Calculated properties

- C₁₂H₈AuN₅O₃ (C2), +1.5% (001) biaxial strain: rVV10 calculated smallest direct gap 1.213 eV
- beta-vanadium pentoxide: vdW-DF-C09 calculated smallest direct gap 1.748 eV [lab value: V2O5 (Pmmn): smallest direct gap = 2.3 eV (powder, diffuse reflectance)]
- AgIn3As2Te2 (P-4m2): r²SCAN (remark: doubtful: the gap is so narrow that the bands may be crossed or inverted) calculated smallest direct gap 0.017 eV
- bromine (Br) (I-43m): HSE06+D3 calculated smallest direct gap 2.414 eV, hole mass (harmonic mean over directions) 2.097 m_e
- C4H3N3 (Pc), +1.5% uniaxial strain along [001]: r2SCAN+D3(BJ)-ATM calculated smallest direct gap 4.703 eV
- CoSr₃C₃P₂N (Pm): LAK calculated smallest direct gap 0.794 eV
- C18Br2F10N2S2 (P21/c), at 4 GPa: HSE12 calculated smallest direct gap 3.044 eV
- PAs3Te6 (P21/m): HSE06 (remark: doubtful) calculated smallest direct gap 0.487 eV
- magnesium cadmium zinc oxide (MgCd₂Zn₂O₅) (P1), (001)-plane biaxial strain: -3%, cell clamped out of plane: GAM calculated smallest direct gap 0.940 eV
- yttrium tantalum niobium oxide (Y₂TaNbO₈) (P-1): B3PW91 calculated smallest direct gap 5.703 eV
- C6H10S2 (P21/c), +0.75% biaxial strain in the (001) plane: HSE06+D3 calculated smallest direct gap 4.764 eV, hole mass (harmonic mean over directions) 1.514 m_e
- C₄H₁₀Se (P2₁), P = 2 GPa: HSE06+D3(BJ) (remark: doubtful: the cell isn't fully relaxed) calculated smallest direct gap 4.552 eV, hole mass (harmonic mean over directions) 3.028 m_e